[MACE-MPA-0 (machine-learned potential)] tetragonal Co8Mo3Nb [P-4m2]: volume per atom = 12.2 Å³ per atom
[PBE] trigonal W2ScCsO8 [P-3m1]: volume per atom = 21.2 Å³ per atom
[rev-vdW-DF2] monoclinic AlB5N6 [Cm]: volume per atom = 8.7 Å³ per atom
[GFN1-xTB (tight binding)] monoclinic Pt3TeSSe4 [Cm]: volume per atom = 19.6 Å³ per atom
[SevenNet-0 (machine-learned potential)] orthorhombic NbPb2ScO6 [Amm2]: volume per atom = 14.5 Å³ per atom
[LDA] alpha-tin monoxide [P4/nmm]: volume per atom = 16.9 Å³ per atom [measured: volume 17.48 Å³/atom (diffraction)]
[PBE] trigonal Ga3InAs4 [P3m1]: volume per atom = 25.2 Å³ per atom
[MACE-MPA-0 (machine-learned potential)] monoclinic K12C2TeSe [P2/m]: volume per atom = 48.5 Å³ per atom
[PET-MAD-S 1.6+D3(BJ) (machine-learned potential)] cubic SrBa3F8 [Pm-3m]: volume per atom = 18.7 Å³ per atom
[PBEsol] orthorhombic FeCo [Imma]: volume per atom = 11.0 Å³ per atom [measured: FeCo (Pm-3m): volume 11.66 Å³/atom (diffraction)]
[PBEsol] rock-salt indium arsenide: volume per atom = 22.6 Å³ per atom [measured: InAs (F-43m): volume 27.79 Å³/atom (diffraction)]
[PBEsol] orthorhombic Al6GaIn [Immm]: volume per atom = 17.5 Å³ per atom
[r2SCAN] monoclinic Cs2H4AsPO8 [Pm]: volume per atom = 15.0 Å³ per atom
[MACE-MPA-0 (machine-learned potential)] orthorhombic VTiGe2Si2 [F222]: volume per atom = 14.3 Å³ per atom
[PBEsol] HfTi2N3 [I4/mmm]: volume per atom = 10.1 Å³ per atom
[MACE-MPA-0 (machine-learned potential)] tetragonal SnHfGe2O8 [I-4m2]: volume per atom = 11.9 Å³ per atom
[PET-OMat-S (machine-learned potential)] rhombohedral Ga2PSb [R-3m]: volume per atom = 20.7 Å³ per atom
[MACE-MPA-0 (machine-learned potential)] Na3Li3Sb2 [P3m1]: volume per atom = 24.6 Å³ per atom
[PET-OMat-S (machine-learned potential)] B2 IrAl [Pm-3m]: volume per atom = 13.7 Å³ per atom
[PET-OMAD-S (machine-learned potential)] zircon-type scandium phosphate [I41/amd]: volume per atom = 10.5 Å³ per atom [measured: volume 10.43 Å³/atom (diffraction)]
[PBE] trigonal ZnCdTe2 [P3m1]: volume per atom = 32.9 Å³ per atom
[PBE] WCrP2 [P3m1]: volume per atom = 13.5 Å³ per atom
[PBE] hexagonal Pd2SeTe [P-6m2]: volume per atom = 20.6 Å³ per atom
[LDA] rhombohedral InScO3 [R3c]: volume per atom = 11.9 Å³ per atom
[PET-OMat-S (machine-learned potential)] cubic TlTi3N [Pm-3m]: volume per atom = 15.0 Å³ per atom
[PBE] CuAu-ordered Ga2AsP: volume per atom = 22.2 Å³ per atom
[PBE+D3] Cd3ZnO4 [C2/m]: volume per atom = 12.6 Å³ per atom
[PET-OMat-S (machine-learned potential)] rhombohedral As2FeAlO6 [R3m]: volume per atom = 12.5 Å³ per atom
[PBE] zinc-blende indium bismuthide: volume per atom = 40.2 Å³ per atom [measured: InBi (P4/nmm): volume 29.88 Å³/atom (diffraction)]
[PET-OMat-S (machine-learned potential)] tetragonal Al2Ga2P3N [I-42m]: volume per atom = 17.9 Å³ per atom
[rev-vdW-DF2] orthorhombic IrGe [Pnma]: volume per atom = 16.1 Å³ per atom [measured: volume 15.37 Å³/atom (diffraction)]
[r2SCAN] cubic TiZrBa2O6 [Fm-3m]: volume per atom = 13.7 Å³ per atom